First-principles data

With GFN1-xTB (tight binding), we obtain for MoWS$_2$Se$_2$ (space group P-6m2, No. 187) (under an applied pressure of 8 GPa) a volume of 16.4 A^3/atom.
With PET-OMat-S+D3(BJ) (machine-learned potential), we obtain for vanadium(II) iodide (space group P-3m1, No. 164) a volume of 30.6 A^3/atom.
With r²SCAN, we obtain for NbTaO$_5$ (space group P2/m, No. 10) (ε$_{biax}$ = -1% in the (100) plane) a volume of 12.2 A^3/atom.
With rev-vdW-DF2, we obtain for MnBi2S4 (space group R-3m) a volume of 23.4 A^3/atom.
Calculations on stishovite (silicon dioxide) with SevenNet-0 (machine-learned potential) yield a volume of 8.0 A^3/atom. In the lab, it shows a volume of 7.75 Å³/atom (diffraction).
With GGA-PBEsol, we obtain for YSc4N5 (space group Immm) a volume of 11.8 A^3/atom.
With DFT-LDA, we obtain for CdMgS$_2$ (space group I-42d, No. 122) a volume of 22.8 A^3/atom.
With GGA-PBEsol, we obtain for RuPt2Ni3Si6 (space group P4mm) a volume of 12.7 A^3/atom.
With r²SCAN, we obtain for Mo$_5$W$_3$N$_8$ (space group P-3m1, No. 164) (ε$_{biax}$ = -3% in the (0001) plane) a volume of 9.7 A^3/atom.
With GGA-PBE, we obtain for ScLi$_6$Pb (space group R-3m, No. 166) a volume of 19.8 A^3/atom.
Calculations on rhombohedral BaTiO3 (space group R3m) (at 4 GPa) with PW91 yield a volume of 12.9 A^3/atom. In the lab, BaTiO3 (R3m) at ambient pressure shows a volume of 12.84 Å³/atom (diffraction).
With GGA-PBE, we obtain for Sn$_3$Hg$_3$Ni$_4$ (space group P2/m, No. 10) (ε$_{biax}$ = -0.75% in the (001) plane) a volume of 18.4 A^3/atom.
With GGA-PBEsol, we obtain for SiGe$_9$ (space group Imm2, No. 44) (ε$_{biax}$ = -1% in the (100) plane) a volume of 22.3 A^3/atom.
Calculations on hafnium titanate (space group Pmmm, No. 47) (uniaxial strain ε = -1.5% along [010]) with rSCAN yield a volume of 11.3 A^3/atom.
Calculations on magnesium aluminum oxide (space group R3m, No. 160) (ε$_{biax}$ = -1% in the (0001) plane) with LAK yield a volume of 9.3 A^3/atom. Experimentally, unstrained MgAl2O4 (Fd-3m) has a volume of 9.42 Å³/atom (diffraction).
With PBE+D3(BJ), we obtain for rock-salt lutetium monoselenide (space group Fm-3m, No. 225) a volume of 21.6 A^3/atom. Experimentally, it has a volume of 21.67 Å³/atom (diffraction).